{"compound": "AlZnFe2", "space_group": "I4/mmm, no. 139", "system": "ferromagnetic configuration", "method": "BEEF-vdW", "E_f [eV atom⁻¹]": -0.1}
{"compound": "In4Na4Po3Te", "space_group": "Cm, no. 8", "method": "PET-MAD-S 1.6 (machine-learned potential)", "GH [GPa]": 10.28, "isotropic Young's modulus in the Voigt–Reuss–Hill (VRH) scheme [GPa]": 26.84, "Poisson's ratio (Hill)": 0.306, "longitudinal sound speed in the polycrystalline material [km s⁻¹]": 2.597, "aggregate shear-wave velocity VS [km s⁻¹]": 1.373, "elastic Debye temperature θD [K]": 142.3}
{"compound": "ZnLuPO", "space_group": "R-3m, no. 166", "system": "uniaxial strain ∥ [0001]: +2.4%", "method": "GGA-PBEsol", "calculated VBM–CBM gap [eV]": 0.7}
{"compound": "In2PdY6", "space_group": "P-62m, no. 189", "method": "MACE-MPA-0 (machine-learned potential)", "bulk modulus B0 [GPa]": 42}
{"compound": "Tl2Fe3Ti", "space_group": "P4/mmm, no. 123", "method": "PET-OMat-S (machine-learned potential)", "GH [GPa]": 23.22, "isotropic Young's modulus in the Voigt–Reuss–Hill (VRH) scheme [GPa]": 62.65, "elastic tensor component C11 [GPa]": 111.1, "elastic tensor component C12 [GPa]": 76.35, "elastic tensor component C13 [GPa]": 56.40, "elastic tensor component C33 [GPa]": 66.44}
{"compound": "In2Ca6O", "space_group": "Fm-3m, no. 225", "method": "vdW-DF3-opt1", "mean density of states in a window of roughly ±0.2 eV centred on EF [states/eV per atom]": 1.081}
{"compound": "P2O3", "space_group": "R3m, no. 160", "method": "HSE06+D3", "calculated VBM–CBM gap [eV]": 5.4}
{"compound": "Os2PO5", "space_group": "I41/amd", "system": "-2% uniaxial strain along [001]", "method": "PET-MAD-S 1.6 (machine-learned potential)", "mean atomic volume [Å^3/atom]": 12}
{"compound": "Pb4CdS5", "space_group": "I4/mmm, no. 139", "method": "GW (G₀W₀@HSE06)", "calculated direct gap Eg,dir [eV]": 1.421}
{"compound": "Ag2SiSeTe2", "space_group": "Cmc21", "system": "+1.6% biaxial strain in the (100) plane", "method": "TPSS", "remark": "doubtful: the gap is so narrow that the bands may be inverted", "hole conductivity effective mass (directional harmonic mean) [m_0]": 0.609}
{"compound": "Cd2ZrSb", "space_group": "I-4m2, no. 119", "method": "PET-OMAD-S (machine-learned potential)", "bulk modulus B0 [GPa]": 86}
{"compound": "Ca4Te3S", "space_group": "Pm-3m", "method": "PET-OMat-S (machine-learned potential)", "mean atomic volume [Å^3/atom]": 31}
{"compound": "C4Cl3CoO4Si", "space_group": "R3, no. 146", "system": "uniaxial strain ∥ [11-20]: +1.5%", "method": "r2SCAN+D3(BJ)", "effective mass of electrons [m_0]": 6.79}
{"compound": "spinel Mg2GeO4", "system": "at a pressure of 7.5 GPa", "method": "WC", "mean atomic volume [Å^3/atom]": 10, "measured": "Mg2GeO4 (Fd-3m) at ambient pressure: volume 10.01 Å³/atom (diffraction)"}
{"compound": "Ni4PdCoPt2Si4", "space_group": "Amm2, no. 38", "method": "mBEEF", "mean density of states in a window of roughly ±0.4 eV centred on EF [states/eV per atom]": 0.333}
{"compound": "PbCo2La2Ge3Si2", "space_group": "Ima2, no. 46", "method": "vdW-DF-cx", "calculated VBM–CBM gap [eV]": 0.0}
{"compound": "NiPtTi2Si2", "space_group": "R3m, no. 160", "system": "uniaxial strain ∥ [11-20]: +1.2%", "method": "r²SCAN", "mean atomic volume [Å^3/atom]": 16}
{"compound": "Al5Cu2NiCoRu", "space_group": "Amm2, no. 38", "system": "uniaxial strain ∥ [001]: -2.4%", "method": "r²SCAN", "mean density of states in a window of roughly ±0.2 eV centred on EF [states/eV per atom]": 0.243, "spin polarization ratio near the Fermi energy [%]": 11.74, "maximum spin magnetic moment on a single atom [μ_B]": 0.707}
{"compound": "Zr3TeSeS4", "system": "nanosheet", "method": "LDA", "CBM depth below vacuum [eV]": 5.4}
{"compound": "Cu7Rh", "space_group": "Fm-3m, no. 225", "system": "(001) biaxial strain, ε = -1%", "method": "GFN1-xTB (tight binding)", "mean atomic volume [Å^3/atom]": 14}
{"compound": "Sn2Pb2SSe3", "space_group": "P4mm, no. 99", "method": "PET-OMAD-S (machine-learned potential)", "lowest Γ-point phonon frequency excluding acoustic modes (imaginary reported as negative) [1/cm]": 18.07}
{"compound": "rock-salt TaC", "method": "r²SCAN", "mean density of states in a window of roughly ±0.2 eV centred on EF [states/eV per atom]": 0.295, "average Fermi velocity [10⁵ m/s]": 10.19}
{"compound": "C12H6Se6", "space_group": "C2/c", "method": "optB86b-vdW", "calculated VBM–CBM gap [eV]": 0.9}
{"compound": "Al2SiSe", "space_group": "I-42d, no. 122", "system": "at a pressure of 4 GPa", "method": "GW (G₀W₀@HSE06)", "calculated VBM–CBM gap [eV]": 1.9}
{"compound": "ScCr2AlO6", "space_group": "R3", "system": "+0.8% uniaxial strain along [0001]", "method": "CHGNet 0.3.0 (machine-learned potential)", "mean atomic volume [Å^3/atom]": 10}
{"compound": "In2Au4SbBi", "space_group": "Fmmm", "method": "GGA-PBEsol", "E_f [eV atom⁻¹]": -0.1}
{"compound": "In4AuLiCa2", "space_group": "Amm2, no. 38", "system": "lattice fixed to that of Sr2LiAuIn4", "method": "HSEsol+SOC", "calculated VBM–CBM gap [eV]": 0.0}
{"compound": "HgPbTe2", "space_group": "C2/m, no. 12", "system": "(010) biaxial strain, ε = -1.6%", "method": "GGA-PBEsol", "mean density of states in a window of roughly ±0.4 eV centred on EF [states/eV per atom]": 0.331, "strain energy [meV per atom]": 3.131, "mean in-plane stress σ∥ (positive = tensile) [GPa]": -0.995}
{"compound": "NiSrSe3", "space_group": "P63mc, no. 186", "method": "r²SCAN", "mean density of states in a window of roughly ±0.2 eV centred on EF [states/eV per atom]": 0.671}
{"compound": "MoBr4", "space_group": "C2/m, no. 12", "system": "uniaxial strain ∥ [001]: +1.6%", "method": "r²SCAN", "maximum spin magnetic moment on a single atom [μ_B]": 0.831}
{"compound": "CdCrO6I", "space_group": "P312, no. 149", "method": "MS-B86bl", "maximum spin magnetic moment on a single atom [μ_B]": 2.789}
{"compound": "PtK2Cl6", "space_group": "P4/mnc, no. 128", "method": "rSCAN", "hole conductivity effective mass (directional harmonic mean) [m_0]": 2.694}